DFT results

r2SCAN+rVV10 predicts that RbGd2CuSe4 in Cmcm has a phonon cut-off frequency ν_max of 213 1/cm, a highest zone-center longitudinal optical phonon frequency of 212 1/cm, an average phonon frequency ⟨ω⟩ of 121 1/cm, a Debye temperature ΘD based on the mean phonon frequency ⟨ω⟩ of 232 K, a widest phononic band gap of 0 1/cm and a zero-point vibrational energy of 22.5 meV atom⁻¹.
DFT (r2SCAN) predicts that ZnAlAsS in R3m, rhombohedral has a phonon cut-off frequency ν_max of 453 1/cm, a highest zone-center longitudinal optical phonon frequency of 453 1/cm, an average phonon frequency ⟨ω⟩ of 225 1/cm, a Debye temperature ΘD based on the mean phonon frequency ⟨ω⟩ of 432 K, a widest phononic band gap of 80 1/cm and a zero-point vibrational energy of 41.9 meV atom⁻¹.
r2SCAN+rVV10 predicts that Mn3SbTe3 in P63/m, hexagonal has a phonon cut-off frequency ν_max of 211 1/cm, an average phonon frequency ⟨ω⟩ of 119 1/cm, a Debye temperature ΘD based on the mean phonon frequency ⟨ω⟩ of 228 K, a widest phononic band gap of 33 1/cm, a zero-point vibrational energy of 22.1 meV atom⁻¹ and a cV(298 K) of 0.253 J g⁻¹ K⁻¹.
DFT (r2SCAN) gives ordered Mg0.5Cd0.5GeP2 in I-4, tetragonal a phonon cut-off frequency ν_max of 404 1/cm, a highest zone-center longitudinal optical phonon frequency of 404 1/cm, an average phonon frequency ⟨ω⟩ of 238 1/cm, a Debye temperature ΘD based on the mean phonon frequency ⟨ω⟩ of 457 K, a widest phononic band gap of 24 1/cm and a zero-point vibrational energy of 44.3 meV atom⁻¹.
DFT (r2SCAN) gives Cu4PtO5 in P2/m a phonon cut-off frequency ν_max of 661 1/cm, an average phonon frequency ⟨ω⟩ of 336 1/cm, a Debye temperature ΘD based on the mean phonon frequency ⟨ω⟩ of 646 K, a widest phononic band gap of 0 1/cm, a zero-point vibrational energy of 62.6 meV atom⁻¹ and a cV(298 K) of 0.369 J g⁻¹ K⁻¹.
r2SCAN+U predicts that langasite-type Sr3Fe3SbSi2O14 has a phonon cut-off frequency ν_max of 1017 1/cm, a highest zone-center longitudinal optical phonon frequency of 1008 1/cm, an average phonon frequency ⟨ω⟩ of 389 1/cm, a Debye temperature ΘD based on the mean phonon frequency ⟨ω⟩ of 746 K, a widest phononic band gap of 78 1/cm and a zero-point vibrational energy of 72.3 meV atom⁻¹.
DFT (r2SCAN) predicts that HfNb2C3 in P-3m1, trigonal has a phonon cut-off frequency ν_max of 696 1/cm, an average phonon frequency ⟨ω⟩ of 377 1/cm, a Debye temperature ΘD based on the mean phonon frequency ⟨ω⟩ of 723 K, a widest phononic band gap of 234 1/cm, a zero-point vibrational energy of 70.1 meV atom⁻¹ and a cV(298 K) of 0.277 J g⁻¹ K⁻¹.
r2SCAN+U predicts that Ag2CrF6 in P-1, triclinic (remark: may be too low, without LO-TO splitting) has a phonon cut-off frequency ν_max of 605 1/cm.
DFT (r2SCAN) gives Cu2ZnO4 in I41/amd a phonon cut-off frequency ν_max of 723 1/cm, a highest zone-center longitudinal optical phonon frequency of 707 1/cm, an average phonon frequency ⟨ω⟩ of 372 1/cm, a Debye temperature ΘD based on the mean phonon frequency ⟨ω⟩ of 714 K, a widest phononic band gap of 50 1/cm and a zero-point vibrational energy of 69.3 meV atom⁻¹.
DFT (r2SCAN) predicts that Ag6CuF8 in C2/m (remark: has imaginary modes; may be too low, without LO-TO splitting) has a phonon cut-off frequency ν_max of 487 1/cm.
r2SCAN+rVV10 gives InSiTe in R-3m, rhombohedral a phonon cut-off frequency ν_max of 420 1/cm, an average phonon frequency ⟨ω⟩ of 173 1/cm, a Debye temperature ΘD based on the mean phonon frequency ⟨ω⟩ of 331 K, a widest phononic band gap of 37 1/cm, a zero-point vibrational energy of 32.1 meV atom⁻¹ and a cV(298 K) of 0.256 J g⁻¹ K⁻¹.
DFT (r2SCAN) gives NaYMgWO6 in P21 a phonon cut-off frequency ν_max of 893 1/cm, a highest zone-center longitudinal optical phonon frequency of 893 1/cm, an average phonon frequency ⟨ω⟩ of 361 1/cm, a Debye temperature ΘD based on the mean phonon frequency ⟨ω⟩ of 693 K, a widest phononic band gap of 10 1/cm and a zero-point vibrational energy of 67.2 meV atom⁻¹.
DFT (r2SCAN) predicts that Pd7Cu in Fm-3m, cubic has a phonon cut-off frequency ν_max of 239 1/cm, an average phonon frequency ⟨ω⟩ of 145 1/cm, a Debye temperature ΘD based on the mean phonon frequency ⟨ω⟩ of 277 K, a widest phononic band gap of 0 1/cm, a zero-point vibrational energy of 26.9 meV atom⁻¹ and a cV(298 K) of 0.236 J g⁻¹ K⁻¹.
DFT (r2SCAN) predicts that TeO2 (tellurium dioxide) in C2, monoclinic has a phonon cut-off frequency ν_max of 790 1/cm, a highest zone-center longitudinal optical phonon frequency of 790 1/cm, an average phonon frequency ⟨ω⟩ of 334 1/cm, a Debye temperature ΘD based on the mean phonon frequency ⟨ω⟩ of 640 K, a widest phononic band gap of 62 1/cm and a zero-point vibrational energy of 62.1 meV atom⁻¹. Experiment gives TeO2 (tetragonal, P41212) a Debye temperature of 232 K (single crystal, calorimetric, low-temperature limit, from heat capacity at 0.06-0.28 K, relaxation calorimetry).
DFT (r2SCAN) predicts that fluorite-type PtGa2 has a phonon cut-off frequency ν_max of 200 1/cm, an average phonon frequency ⟨ω⟩ of 132 1/cm, a Debye temperature ΘD based on the mean phonon frequency ⟨ω⟩ of 253 K, a widest phononic band gap of 0 1/cm, a zero-point vibrational energy of 24.6 meV atom⁻¹ and a cV(298 K) of 0.215 J g⁻¹ K⁻¹.
DFT (r2SCAN) predicts that PdPtS2 in Pmmm, orthorhombic (remark: may be too low, without LO-TO splitting) has a phonon cut-off frequency ν_max of 445 1/cm.
r2SCAN+U predicts that spinel CdCr2O4 in Fd-3m has a phonon cut-off frequency ν_max of 692 1/cm, an average phonon frequency ⟨ω⟩ of 386 1/cm, a Debye temperature ΘD based on the mean phonon frequency ⟨ω⟩ of 740 K, a widest phononic band gap of 18 1/cm, a zero-point vibrational energy of 71.7 meV atom⁻¹ and a cV(298 K) of 0.460 J g⁻¹ K⁻¹.
DFT (r2SCAN) gives M'-yttrium tantalate a phonon cut-off frequency ν_max of 832 1/cm, a highest zone-center longitudinal optical phonon frequency of 832 1/cm, an average phonon frequency ⟨ω⟩ of 367 1/cm, a Debye temperature ΘD based on the mean phonon frequency ⟨ω⟩ of 705 K, a widest phononic band gap of 0 1/cm and a zero-point vibrational energy of 68.3 meV atom⁻¹.
DFT (r2SCAN) gives ordered Mg0.2Cd0.8O in I-4, tetragonal a phonon cut-off frequency ν_max of 556 1/cm, a highest zone-center longitudinal optical phonon frequency of 554 1/cm, an average phonon frequency ⟨ω⟩ of 285 1/cm, a Debye temperature ΘD based on the mean phonon frequency ⟨ω⟩ of 547 K, a widest phononic band gap of 85 1/cm and a zero-point vibrational energy of 53.1 meV atom⁻¹.
DFT (r2SCAN) gives TiRuRhGa in F-43m, cubic (remark: may be too low, without LO-TO splitting) a phonon cut-off frequency ν_max of 339 1/cm.
DFT (r2SCAN) predicts that Mg2Pt in I4/mcm, tetragonal has a phonon cut-off frequency ν_max of 347 1/cm, an average phonon frequency ⟨ω⟩ of 183 1/cm, a Debye temperature ΘD based on the mean phonon frequency ⟨ω⟩ of 351 K, a widest phononic band gap of 9 1/cm, a zero-point vibrational energy of 34.0 meV atom⁻¹ and a cV(298 K) of 0.285 J g⁻¹ K⁻¹.
DFT (r2SCAN) predicts that PdZrF6 in P-31c, trigonal has a phonon cut-off frequency ν_max of 624 1/cm, an average phonon frequency ⟨ω⟩ of 260 1/cm, a Debye temperature ΘD based on the mean phonon frequency ⟨ω⟩ of 499 K, a widest phononic band gap of 128 1/cm, a zero-point vibrational energy of 48.4 meV atom⁻¹ and a cV(298 K) of 0.546 J g⁻¹ K⁻¹.
r2SCAN+rVV10 predicts that GeTeSe in P21/m (remark: may be too low, without LO-TO splitting) has a phonon cut-off frequency ν_max of 234 1/cm.
DFT (r2SCAN) predicts that Li7SbO6 in R3, rhombohedral has a phonon cut-off frequency ν_max of 784 1/cm, a highest zone-center longitudinal optical phonon frequency of 784 1/cm, an average phonon frequency ⟨ω⟩ of 418 1/cm, a Debye temperature ΘD based on the mean phonon frequency ⟨ω⟩ of 802 K, a widest phononic band gap of 35 1/cm and a zero-point vibrational energy of 77.8 meV atom⁻¹.
DFT (r2SCAN) predicts that pyrite iron(II) disulfide in Pa-3, cubic has a phonon cut-off frequency ν_max of 461 1/cm, an average phonon frequency ⟨ω⟩ of 327 1/cm, a Debye temperature ΘD based on the mean phonon frequency ⟨ω⟩ of 627 K, a widest phononic band gap of 0 1/cm, a zero-point vibrational energy of 60.8 meV atom⁻¹ and a cV(298 K) of 0.505 J g⁻¹ K⁻¹. In the lab, FeS2 (Pa-3) shows a Debye temperature of 645 K (pyrite, calorimetric).
DFT (r2SCAN) predicts that Cd2OS in Cm, monoclinic has a phonon cut-off frequency ν_max of 468 1/cm, a highest zone-center longitudinal optical phonon frequency of 468 1/cm, an average phonon frequency ⟨ω⟩ of 210 1/cm, a Debye temperature ΘD based on the mean phonon frequency ⟨ω⟩ of 403 K, a widest phononic band gap of 56 1/cm and a zero-point vibrational energy of 39.1 meV atom⁻¹.
DFT (r2SCAN) gives PbTiO3 (PTO) in P2/c, monoclinic a phonon cut-off frequency ν_max of 916 1/cm, a highest zone-center longitudinal optical phonon frequency of 915 1/cm, an average phonon frequency ⟨ω⟩ of 317 1/cm, a Debye temperature ΘD based on the mean phonon frequency ⟨ω⟩ of 609 K, a widest phononic band gap of 162 1/cm and a zero-point vibrational energy of 59.0 meV atom⁻¹. Measurements on PbTiO3 (P4mm) find a Debye temperature of 337 K (polycrystal, calorimetric, specific heat).
DFT (r2SCAN) gives Cu2CdSiSeS3 in Cm a phonon cut-off frequency ν_max of 519 1/cm, a highest zone-center longitudinal optical phonon frequency of 519 1/cm, an average phonon frequency ⟨ω⟩ of 210 1/cm, a Debye temperature ΘD based on the mean phonon frequency ⟨ω⟩ of 402 K, a widest phononic band gap of 92 1/cm and a zero-point vibrational energy of 39.0 meV atom⁻¹.
DFT (r2SCAN) gives CsCr5S8 in C2/m, monoclinic a phonon cut-off frequency ν_max of 379 1/cm, a highest zone-center longitudinal optical phonon frequency of 375 1/cm, an average phonon frequency ⟨ω⟩ of 237 1/cm, a Debye temperature ΘD based on the mean phonon frequency ⟨ω⟩ of 455 K, a widest phononic band gap of 0 1/cm and a zero-point vibrational energy of 44.1 meV atom⁻¹.
r2SCAN+U gives Tl3Co(NO2)6 in Fm-3 a phonon cut-off frequency ν_max of 1441 1/cm, a highest zone-center longitudinal optical phonon frequency of 1431 1/cm, an average phonon frequency ⟨ω⟩ of 483 1/cm, a Debye temperature ΘD based on the mean phonon frequency ⟨ω⟩ of 926 K, a widest phononic band gap of 494 1/cm and a zero-point vibrational energy of 89.8 meV atom⁻¹.
DFT (r2SCAN) gives Y3InO6 in R-3 a phonon cut-off frequency ν_max of 635 1/cm, a highest zone-center longitudinal optical phonon frequency of 628 1/cm, an average phonon frequency ⟨ω⟩ of 319 1/cm, a Debye temperature ΘD based on the mean phonon frequency ⟨ω⟩ of 612 K, a widest phononic band gap of 10 1/cm and a zero-point vibrational energy of 59.4 meV atom⁻¹.
r2SCAN+rVV10 gives As2Te2S in R-3m, rhombohedral a phonon cut-off frequency ν_max of 259 1/cm, a highest zone-center longitudinal optical phonon frequency of 255 1/cm, an average phonon frequency ⟨ω⟩ of 122 1/cm, a Debye temperature ΘD based on the mean phonon frequency ⟨ω⟩ of 235 K, a widest phononic band gap of 0 1/cm and a zero-point vibrational energy of 22.8 meV atom⁻¹.